First-principles data

Ga2AlN3 [I-4m2, No. 119] by LDA -> CBM effective mass 0.23 mₑ
LuNi2Sn [Fm-3m, No. 225], in the unit cell of LuPd2Sn by AM05 -> magnetization M 0.00 μ_B/atom
HfZr2C3 [P-3m1, No. 164] by PBEsol -> formation energy -0.96 eV/atom
Ti2InGe [P63/mmc, No. 194] by r2SCAN -> formation energy -0.29 eV/atom
Cu3Al2InO6 [C2/m, No. 12] by PBE -> CBM effective mass 0.60 mₑ
Pt [Fm-3m], +1.2% biaxial strain in the (001) plane by PBE -> density of states within about 0.2 eV of the Fermi energy 1.883 states/eV per atom, avg. Fermi velocity vF 4.082 10⁵ m/s, strain energy 3.350 meV atom⁻¹, average in-plane stress (σxx + σyy)/2 (tensile > 0) 2.582 GPa
NaTl-type lithium aluminide, under biaxial strain of +1% in the (001) plane by r2SCAN -> intrinsic resistivity at 300 K 36.9 μΩ-cm [expt.: unstrained LiAl (Fd-3m): resistivity = 21 μΩ cm (295 K)]
Ba2NCl [R-3m, No. 166] by r2SCAN -> atomic volume 27.7 Å³/atom
Li2CN2 [I4/mmm], +3% biaxial strain in the (001) plane by PBEsol -> reciprocal of the direction-averaged inverse hole effective mass 1.138 mₑ, G_VRH 14.79 GPa, Young's modulus (Voigt–Reuss–Hill average) 39.98 GPa, elastic constant C11 58.37 GPa, elastic constant C12 25.24 GPa
RuC2 [Pmmn, No. 59] by PBEsol -> ρ 7.489 g cm⁻³, avg. NN distance rNN 1.686 angstrom, a 2.542 angstrom, lattice constant b 4.321 angstrom, c lattice constant 5.050 angstrom, mean C-site bond distance (CN = 3) 1.475 angstrom
IrRhAl2 [P3m1] by LDA -> density of states within about 0.2 eV of the Fermi energy 0.690 states/eV per atom, avg. Fermi velocity vF 4.508 10⁵ m/s
zinc-blende beryllium monoxide by PBEsol -> formation energy -2.83 eV/atom [expt.: BeO (P63mc): formation enthalpy = -608 kJ/mol (298 K)]